{"formula": "SnHgSe₂", "sg": "R3m", "xc": "DFT-LDA", "calculated band gap [eV]": 0.3}
{"formula": "Ag3PS4", "sg": "Pmn21", "case": "+1.5% biaxial strain in the (001) plane, other dimensions held", "experiment": "unstrained Ag3PS4 (Pmn21): band gap 2.43 eV (powder, diffuse reflectance)", "xc": "GGA-PBEsol", "calculated band gap [eV]": 0.9}
{"formula": "Hf₂GeN₄", "sg": "I4̄2d", "case": "-2.4% strain applied along the [001] axis", "xc": "DFT-LDA", "calculated band gap [eV]": 1.4}
{"formula": "Nb2V3Fe", "sg": "R-3m", "case": "+1.5% biaxial strain in the (0001) plane", "xc": "r²SCAN", "calculated band gap [eV]": 0.0}